Compound  Space group  Functional  Volume [A^3/atom]  measured
Os$_{2}$GdSi$_{2}$  I4/mmm  PBEsol  16.5  -
Sn$_{2}$CuAu  R$\bar{3}$  r2SCAN  20.8  -
CoMnBaP$_{2}$  I$\bar{4}$m2  SOGGA11  18.7  -
iron diantimonide  Pnnm  LDA  19.2  volume 20.32 Å³/atom (diffraction)
Cu$_{6}$Ca$_{3}$As$_{3}$SbP$_{2}$  P31m  MACE-MPA-0 (machine-learned potential)  19.7  -
ZnCd$_{2}$Te$_{3}$  C2  PET-MAD-S 1.6 (machine-learned potential)  32.8  -
UAsS  P4/nmm  SevenNet-0 (machine-learned potential)  20.1  volume 20.18 Å³/atom (diffraction)
LaCrSe3  Pnma  PBEsol  21.7  -
thorium nitride iodide  P4/nmm  rev-vdW-DF2  25.9  -
Rb2MgClBr3  Immm  PET-OMAD-S (machine-learned potential)  31.7  -
Cu$_{4}$Ag$_{3}$  I4/mmm  r2SCAN  14.0  -
SnAg$_{2}$BeS$_{4}$  I$\bar{4}$  HSE06  21.3  -
Ni$_{2}$MgSi$_{2}$  I4/mmm  r2SCAN+rVV10  13.7  -
Pb$_{4}$Ir$_{3}$CoNb$_{4}$  P$\bar{4}$3m  r2SCAN  20.1  -
bismuth sulfide  R$\bar{3}$c  r2SCAN+D4  27.4  Bi2S3 (Pnma): volume 25.35 Å³/atom (diffraction)
ZnNiCoGe  F$\bar{4}$3m  r2SCAN  11.8  -